1. MoSTe [P-3m1], sheet, 4 layers: HSE06@PBE ionization potential 5.3 eV
2. AgTeSe2 [I4/mmm]: PET-OMAD-S (machine-learned potential) (remark: doubtful: the cell and its end members may not have kept one structure) ΔH_mix relative to AgTe3 (Im-3m) and AgSe3 (Im-3m) -6.969 meV per atom
3. MoGeSi [I4mm]: GGA-PBEsol K0 198 GPa
4. diamond cubic Si [Fd-3m]: GFN1-xTB (tight binding) cell volume per atom 22 A^3/atom; vs expt.: volume 20.02 Å³/atom (diffraction)